Simulation summary

[PBE] hcp holmium: a-axis lattice constant = 3.602 angstrom, cell length c = 5.591 angstrom; vs experiment: a = 3.577, c = 5.616 Å (α, hcp)
[r2SCAN] cubic silicon hexaboride: a-axis lattice constant = 4.130 angstrom; vs experiment: a = 4.13 Å (diffraction)
[r²SCAN+D4] LuLF [I41/a]: a-axis lattice constant = 5.098 angstrom, cell length c = 10.497 angstrom; vs experiment: a = 5.13, c = 10.55 Å
[SCAN] α-germanium monotelluride: a-axis lattice constant = 4.180 angstrom, cell length c = 10.534 angstrom; vs experiment: a = 4.16, c = 10.677 Å (powder XRD)
[r2SCAN] Bi2Ga4O9 [Pbam]: a-axis lattice constant = 7.965 angstrom, lattice parameter b = 8.311 angstrom, cell length c = 5.906 angstrom; vs experiment: a = 7.46, b = 8.058, c = 5.747 Å (293 K, diffraction, on the paper's own axes)
[PBEsol] tetragonal CsAuBr3 perovskite [I4/mmm]: a-axis lattice constant = 7.648 angstrom, cell length c = 11.271 angstrom; vs experiment: a = 7.759, c = 11.308 Å (tetragonal distorted perovskite, powder X-ray diffraction)
[rev-vdW-DF2] caesium germanium iodide [R3m]: a-axis lattice constant = 8.350 angstrom, cell length c = 10.493 angstrom; vs experiment: a = 8.358, c = 10.61 Å (293 K, diffraction)
[AM05] Heusler Pd2HfGa: a-axis lattice constant = 6.331 angstrom
[PBEsol] KAg2SbS4 [I-42m]: a-axis lattice constant = 6.698 angstrom, cell length c = 8.803 angstrom; vs experiment: a = 6.886, c = 8.438 Å (crystal structure determination)
[vdW-DF2] L12 ZrRh3: a-axis lattice constant = 4.062 angstrom; vs experiment: a = 3.928 Å (Cu3Au-type, zirconium-rich limit of homogeneity range)
[BEEF-vdW] Rb [Im-3m]: a-axis lattice constant = 5.730 angstrom; vs experiment: a = 5.63 Å (bcc)
[r2SCAN] D022 vanadium trialuminide: a-axis lattice constant = 3.747 angstrom, cell length c = 8.254 angstrom; vs experiment: a = 3.78, c = 8.321 Å (D022)
[B3LYP] Cu2ZnSnS4 [I-4]: a-axis lattice constant = 5.545 angstrom, cell length c = 11.049 angstrom; vs experiment: a = 5.427, c = 10.854 Å (kesterite)
[revTPSS] α-beryllia: a-axis lattice constant = 2.705 angstrom, cell length c = 4.395 angstrom; vs experiment: a = 2.695, c = 4.39 Å (wurtzite)
[BEEF-vdW] L12 LuPt3 [Pm-3m]: a-axis lattice constant = 4.112 angstrom; vs experiment: a = 4.027 Å (X-ray powder diffraction)
[r²SCANh] foordite (tin niobate): a-axis lattice constant = 17.114 angstrom, lattice parameter b = 4.879 angstrom, cell length c = 5.574 angstrom, angle between the a and c axes = 91.37 deg; vs experiment: SnNb2O6 (C2/c): a = 17.12 Å (film, 20 nm, X-ray diffraction, on the paper's own axes)